Simulation summary

With r²SCAN, we obtain for IrAsSe (P213) an εs of 18.6.
Calculations on Al3P2As (Imm2) with GGA-PBEsol yield an εs of 10.9.
Calculations on BaB2GeO6 (R-3) (uniaxial strain ε = +1.5% along [0001]) with r²SCAN+D3(BJ) yield an εs of 9.6.
Calculations on orthorhombic LaTaO4 (-1.2% (010) biaxial strain) with r²SCAN yield an εs of 41.2. In experiments on unstrained LaTaO4 (monoclinic P21/c), the static permittivity is 21.2 (ceramic, 300 K, infrared reflectivity fit).
Calculations on SrCa3S4 (P4/mmm) with GGA-PBEsol yield an εs of 12.3.
Calculations on ScInS3 (P21/m) (on the lattice of ScInSe3) with r²SCAN yield an εs of 10.6.
Calculations on CsRbSc2O4 (P-6m2) with GGA-PBEsol yield an εs of 21.1.
With r²SCAN+D3(BJ), we obtain for Sr2HgO2Br2 (C2/m) an εs of 9.8.